DFT results

Formula & Space group & System & Theory & Remark & Result & experiment \\
\hline
GaAl$_2$PAs$_2$ & P3m1, #156 & -0.5% uniaxial strain along [0001] & GW (G₀W₀@LDA) & - & computed lowest direct band-gap energy E$_{dir}$ 1.982 eV & - \\
VMoGe$_2$Si$_2$ & F222, #22 & - & AM05 & - & computed band gap E$_g$ 0.0 eV & - \\
InS & P63mc & - & MACE-MPA-0 (machine-learned potential) & - & ΔE relative to Pnnm 185.0 meV/atom & - \\
GeSe2 & Fdd2 & - & r2SCAN & - & computed lowest direct band-gap energy E$_{dir}$ 1.916 eV & GeSe2 (P21/c): band gap 2.5 eV (crystalline) \\
ZnHfO3 & R3c & -1% biaxial strain in the (11-20) plane & PBE & - & lattice parameter a 5.300 Å; lattice constant c 14.32 Å; crystal density 8.275 g cm⁻³; average distance from each atom to its closest neighbor 2.014 Å; shortest bond length from Hf to its first coordination sphere 2.052 Å; maximum first-shell bond length around hafnium 2.135 Å & - \\
ordered Ta$_{0.5}$Nb$_{0.5}$SSe & - & free-standing 2D crystal, +2% uniaxial strain along a shortest lattice vector, other dimensions held & PET-OMat-S (machine-learned potential) & - & total energy per atom referenced to zero strain 3.515 meV/atom; uniaxial stress (tension positive) 1.589 N/m & - \\
Li$_2$TaAsO$_6$ & R3, #146 & - & PBE & doubtful & electron band mass 0.91 m₀ & - \\
ordered Hf$_{0.75}$Zr$_{0.25}$S$_2$ & Amm2, #38 & - & SCAN & - & electron band mass 0.48 m₀ & - \\
alpha-MgCl$_2$ & R$\bar{3}$m, #166 & -1.2% biaxial strain in the (0001) plane & PBE+D3(BJ) & - & lattice parameter a 3.574 Å; lattice constant c 17.70 Å; crystal density 2.422 g cm⁻³; average distance from each atom to its closest neighbor 2.489 Å; shortest bond length from Mg to its first coordination sphere 2.489 Å; maximum first-shell bond length around magnesium 2.489 Å & unstrained MgCl2 (chloromagnesite, R-3m): a = 3.632, c = 17.795 Å (298 K, X-ray diffraction); unstrained MgCl2 (rhombohedral, R-3m): density 2.32 g/cm³ \\
ScNbO4 & P-4m2 & at 8 GPa & PBEsol & - & computed band gap E$_g$ 1.8 eV & ScNbO4 (monoclinic wolframite-type, P2/c) at ambient pressure: band gap 4.8 eV (powder, UV-vis diffuse reflectance) \\
perovskite CdSnO$_3$ & - & - & PET-OMat-S (machine-learned potential) & - & volume per atom 13 Å³/atom & - \\
CoZnMn$_4$O$_8$ & F$\bar{4}$3m, #216 & - & PBE+U & - & volume per atom 11 Å³/atom & - \\
NaRhO2 & R-3m & - & PBEsol & - & volume per atom 13 Å³/atom & - \\
RbGe2AsBr2 & P-6m2 & - & PET-OMat-S (machine-learned potential) & - & B$_0$ 30 GPa & - \\
Hf$_5$P$_5$O$_2$ & C2/m, #12 & - & PBE & - & volume per atom 17 Å³/atom & - \\
Ba$_2$ZnN$_2$ & I4/mmm, #139 & - & r2SCAN & - & electron band mass 0.77 m₀ & - \\
ordered TlCl$_{0.5}$I$_{0.5}$ & P4/mmm, #123 & - & MACE-MPA-0 (machine-learned potential) & without LO-TO splitting & highest-frequency Γ mode without LO–TO splitting 63 cm^-1 & - \\
Nb$_5$C$_2$N$_3$ & R$\bar{3}$m, #166 & -1.2% biaxial strain in the (0001) plane & PBEsol & - & volume per atom 11 Å³/atom & - \\
VNb$_2$TaO$_8$ & P2/m, #10 & -1.5% biaxial strain in the (100) plane & PBEsol & - & average DOS within approximately ±0.4 eV of the Fermi level 0.435 states/eV per atom; spin polarization near E$_F$ 33.86 %; largest atomic spin magnetic moment 1.660 μB; total energy per atom referenced to zero strain 3.370 meV/atom; mean in-plane normal stress in the tension-positive convention -3.209 GPa & - \\
YRh$_2$Si$_2$ & I4/mmm, #139 & - & WC & - & average DOS within approximately ±0.2 eV of the Fermi level 0.448 states/eV per atom & - \\
ordered Zn$_{0.5}$Hg$_{0.5}$Se$_{0.5}$Te$_{0.5}$ & Pmm2, #25 & -0.5% biaxial strain in the (100) plane & Stillinger-Weber (force field) & - & volume per atom 28 Å³/atom & - \\
ordered Mg$_{0.25}$Cd$_{0.75}$O & P3m1, #156 & -1% uniaxial strain along [0001] & AM05 & - & total energy per atom referenced to zero strain 0.363 meV/atom; uniaxial stress (tension positive) -0.683 GPa & - \\
Au$_3$Pd & Pmmn, #59 & - & r2SCAN & - & average DOS within approximately ±0.2 eV of the Fermi level 0.271 states/eV per atom & - \\
ordered Sc$_{0.5}$In$_{0.5}$N & R$\bar{3}$m, #166 & - & PET-OMAD-S (machine-learned potential) & - & volume per atom 12 Å³/atom & - \\
ordered Mg$_{0.25}$Cd$_{0.25}$Zn$_{0.5}$O & R3m, #160 & - & PBEsol & - & formation enthalpy -1.6 eV atom⁻¹ & - \\
BiSbS$_3$ & - & free-standing 2D crystal, on the lattice of BiSbSe3 & PBE0@PBE & doubtful & ionization potential (IP) 7.1 eV & - \\
CuRh$_2$N$_2$Cl$_2$ & R3m, #160 & - & PET-OMAD-S (machine-learned potential) & - & B$_0$ 120 GPa & - \\
inverse Heusler Mn$_2$CoSb & - & - & PBEsol & - & formation enthalpy 0.1 eV atom⁻¹ & - \\
ordered WSe$_{0.25}$S$_{1.75}$ & Cm, #8 & - & optB88-vdW & - & direction-averaged hole mass m$_h$ (harmonic mean) 0.693 m₀ & - \\
PbSiC$_2$ & Pmm2, #25 & at 2 GPa & LDA & - & volume per atom 14 Å³/atom & - \\
K$_4$BiPCl$_{12}$ & R$\bar{3}$m, #166 & - & MACE-MPA-0 (machine-learned potential) & - & formation enthalpy -1.4 eV atom⁻¹ & - \\
ordered Ti$_{0.25}$Zr$_{0.75}$O$_2$ & I4/mmm, #139 & on the lattice of HfZr3O8 & r2SCAN & doubtful & electron band mass 2.01 m₀ & - \\